{"formula": "Lu3GdO6", "sg": "Pm, No. 6", "xc": "DFT-r2SCAN", "calculated electronic band gap [eV]": 4.06}
{"formula": "HfN2", "sg": "Pa-3, No. 205", "xc": "DFT-r2SCAN", "mass density [g cm⁻³]": 10.26, "decomposition energy (negative if stable) [meV atom⁻¹]": 511, "E_coh per atom [eV per atom]": 6.26}
{"formula": "BiMg3Sb5", "sg": "I212121, No. 24", "xc": "r²SCAN+rVV10", "volume [Å3/atom]": 31.0}
{"formula": "DySb", "sg": "Fm-3m", "xc": "r²SCAN+rVV10", "volume [Å3/atom]": 29.3, "experiment": "volume 29.12 Å³/atom (diffraction)"}